{"formula": "CuVBr2F", "sg": "P2/m, #10", "xc": "DFT-PBEsol", "E_f [eV per atom]": -0.92}
{"formula": "BaFe2S4", "sg": "I4/m", "case": "-0.5% uniaxial strain along [001]", "xc": "DFT-PBE", "applied uniaxial stress (σ > 0 for tension) [GPa]": -0.785}
{"formula": "FePI", "sg": "Pmn21", "case": "-1% uniaxial strain along [010]", "xc": "MACE-MPA-0 (machine-learned potential)", "remark": "doubtful: it relaxed to a cell whose proportions differ from the given one's by over 8%; without LO-TO splitting", "highest optical phonon frequency at Γ [1/cm]": 250}
{"formula": "Cu3Ba3SiGe2", "sg": "R32, #155", "xc": "DFT-PBE", "E_f [eV per atom]": -0.34}
{"formula": "Al2InScO6", "sg": "R3, #146", "case": "-3% (0001) biaxial strain", "xc": "DFT-PBEsol", "relative change in the (0001) interplanar spacing [%]": 2.436}
{"formula": "Hf2SrBaO6", "sg": "R3m, #160", "xc": "MACE-MPA-0 (machine-learned potential)", "remark": "doubtful", "mean atomic volume [Å³/atom]": 14.5}
{"formula": "PbMgLi2Ge2", "sg": "R3m, #160", "xc": "DFT-PBE", "mean atomic volume [Å³/atom]": 22.6}
{"formula": "GeSi6C7", "sg": "R3m, #160", "xc": "DFT-PBE", "m_e* [mₑ]": 0.42}
{"formula": "Ag3LaSi2", "sg": "P6/mmm, #191", "xc": "DFT-PBE", "density of states within about 0.2 eV of the Fermi energy [states/eV per atom]": 0.484}
{"formula": "Sn2CGe", "sg": "P-4m2, #115", "case": "under an applied pressure of 1.5 GPa", "xc": "DFT-r2SCAN", "a-axis lattice constant [Å]": 3.907, "c lattice constant [Å]": 5.630, "mass density [g/cm³]": 6.224, "mean distance to the closest neighbouring atom [Å]": 2.348, "min. Ge–1NN distance [Å]": 2.550, "longest Ge bond length in the first coordination shell [Å]": 2.550}
{"formula": "ScBiSTe2", "case": "freestanding sheet, in-plane ε_xx = ε_yy = +3%", "xc": "DFT-PBEsol", "directionally averaged hole effective mass (harmonic mean) [mₑ]": 0.358, "strain energy [meV per atom]": 11.10, "mean in-plane 2D stress (positive = tensile) [N/m]": 2.245}
{"formula": "Zr11MgSi8", "sg": "P4/m, #83", "xc": "PET-OMat-S (machine-learned potential)", "lowest q = 0 optical phonon frequency ν_opt (minus sign if imaginary) [1/cm]": 107.6}
{"formula": "VTa3C2N2", "sg": "P3m1, #156", "xc": "DFT-PBEsol", "density of states within about 0.2 eV of the Fermi energy [states/eV per atom]": 0.578}
{"formula": "MoSSe", "sg": "P-6m2", "xc": "DFT (LDA)", "mean atomic volume [Å³/atom]": 18.4}
{"formula": "Al3P2Sb", "sg": "P3m1", "case": "on the lattice of Ga3P2Sb", "xc": "DFT-PBE", "mean distance to the closest neighbouring atom [Å]": 2.430, "average of the 4 shortest interatomic distances from the Al site [Å]": 2.493}
{"formula": "AuSbSe2", "sg": "P3m1, #156", "xc": "DFT-PBEsol", "mean atomic volume [Å³/atom]": 28.5}
{"formula": "HfZrTi2O8", "sg": "P2", "xc": "DFT-PBEsol", "static dielectric constant ε_0": 24.3}
{"formula": "zinc blende gallium phosphide", "xc": "GFN1-xTB (tight binding)", "mean atomic volume [Å³/atom]": 22.5, "experimental value": "volume 20.24 Å³/atom (diffraction)"}
{"formula": "β-tin", "sg": "I41/amd, #141", "xc": "DFT-PBE", "density of states within about 0.2 eV of the Fermi energy [states/eV per atom]": 0.483, "mean Fermi speed [10⁵ m/s]": 12.62}
{"formula": "ZnCdSe2", "sg": "R3m, #160", "case": "-1% (0001) biaxial strain", "xc": "MS2", "calculated band gap E_g [eV]": 1.14, "experimental value": "unstrained ZnCdSe2 (alloy, F-43m): band gap 2.1 eV (experimental value quoted from Adachi's 2009 compilation)"}
{"formula": "indium monosulfide", "case": "freestanding sheet", "xc": "HSE06@PBE", "calculated band gap E_g [eV]": 2.42}
{"formula": "NbTiN2", "sg": "C2/m, #12", "xc": "DFT-PBEsol", "shortest Nb–X distance (X any atom) [Å]": 2.147}
{"formula": "MnNa3CPO7", "sg": "P21/m, #11", "case": "uniaxial strain ε = +0.8% along [010]", "xc": "MACE-MPA-0 (machine-learned potential)", "mean atomic volume [Å³/atom]": 12.6, "experimental value": "unstrained MnNa3CPO7 (P21/m): volume 12.01 Å³/atom (300 K, diffraction)"}
{"formula": "Ni2Co2GeSi3", "sg": "Pm, #6", "xc": "GFN1-xTB (tight binding)", "mean atomic volume [Å³/atom]": 12.9}